Q: What does r2SCAN give for BaNiSe₂ (#129)?
A: The formation energy is -1.33 eV atom⁻¹.

Q: What does r²SCAN+rVV10 give for K₂GeSe₃ (#2)?
A: The formation energy is -1.01 eV atom⁻¹.

Task: estimate the r2SCAN result for Co₂Ni₂Be₃Si (#166).
Answer: formation energy -0.46 eV atom⁻¹

Task: estimate the r2SCAN result for NaSiH₃ (#160).
Answer: formation energy -0.05 eV atom⁻¹

Q: What does r2SCAN give for Hf₅CoIn₃ (#107)?
A: The formation energy is -0.25 eV atom⁻¹.

Task: estimate the r2SCAN result for vacancy-ordered double perovskite Rb2HfCl6 (Fm-3m).
Answer: formation energy -2.29 eV atom⁻¹

Task: estimate the r²SCAN+D4 result for Pt₂COCl₄ (#2).
Answer: formation energy -0.65 eV atom⁻¹

Task: estimate the r2SCAN result for Sc₂NiPt (#225).
Answer: formation energy -0.91 eV atom⁻¹

Q: What does PBE give for CaTaB4 (P6/mmm)?
A: The formation energy is -0.55 eV atom⁻¹.

Q: What does PBE give for NbSiAs (#129)?
A: The formation energy is -0.60 eV atom⁻¹.

Q: What does HSE06 give for SrGe2O5 (C2/c)?
A: The formation energy is -2.11 eV atom⁻¹.

Q: What does r²SCAN+D4 give for VOF₃ (#25)?
A: The formation energy is -2.82 eV atom⁻¹.

Q: What does r²SCAN+rVV10 give for KCr₂P₂ (#139)?
A: The formation energy is -0.53 eV atom⁻¹.

Q: What does r²SCAN+rVV10 give for TiS3 (P21/m)?
A: The formation energy is -1.16 eV atom⁻¹.

Q: What does r2SCAN give for La3Y4Th4 (I4/mmm)?
A: The formation energy is 0.04 eV atom⁻¹.

Q: What does PBE give for Sc₂HfCo₂ (#139)?
A: The formation energy is -0.30 eV atom⁻¹.

Q: What does r²SCAN+rVV10 give for Na₂BiSb (#123)?
A: The formation energy is -0.40 eV atom⁻¹.

Q: What does r²SCAN+rVV10 give for CsScTe₂ (#166)?
A: The formation energy is -1.48 eV atom⁻¹.

Q: What does r2SCAN give for ScVO3 (Pnma)?
A: The formation energy is -3.21 eV atom⁻¹.

Q: What does r²SCAN+rVV10 give for Nb₂SeI₆ (#15)?
A: The formation energy is -0.65 eV atom⁻¹.

Q: What does r²SCAN+rVV10 give for TlTe₂ (#164)?
A: The formation energy is -0.01 eV atom⁻¹.

Q: What does PBE give for FePd₃ (#194)?
A: The formation energy is -0.10 eV atom⁻¹.
In the lab, FePd3 (Pm-3m) shows a formation enthalpy of -63.99 kJ/mol, or -0.1658 eV/atom (high-temperature direct synthesis calorimetry).

Q: What does r²SCAN+rVV10 give for Na₂SiN₂ (#72)?
A: The formation energy is -0.81 eV atom⁻¹.

Task: estimate the r²SCAN+U result for LiMn₄CrO₈ (#8).
Answer: formation energy -2.12 eV atom⁻¹

Task: estimate the PBE result for Sr₂RuH₆ (#225).
Answer: formation energy -0.59 eV atom⁻¹

Q: What does r2SCAN give for CaMnS2 (P4/nmm)?
A: The formation energy is -1.66 eV atom⁻¹.

Q: What does r²SCAN+rVV10 give for IrTe₆Cl₃ (#167)?
A: The formation energy is -0.42 eV atom⁻¹.

Q: What does PBE give for LaRu₂Si₂ (#139)?
A: The formation energy is -0.87 eV atom⁻¹.

Task: estimate the r²SCAN+rVV10 result for spinel Cu2GeO4 (I41/amd).
Answer: formation energy -1.22 eV atom⁻¹

Task: estimate the r²SCAN+rVV10 result for Rb₂Zn₃GeSb₄ (#21).
Answer: formation energy -0.26 eV atom⁻¹

Q: What does r2SCAN give for La₃Mn₂Fe₃O₁₂ (#146)?
A: The formation energy is -2.57 eV atom⁻¹.

Q: What does r²SCAN+rVV10 give for RbKTe (#194)?
A: The formation energy is -1.21 eV atom⁻¹.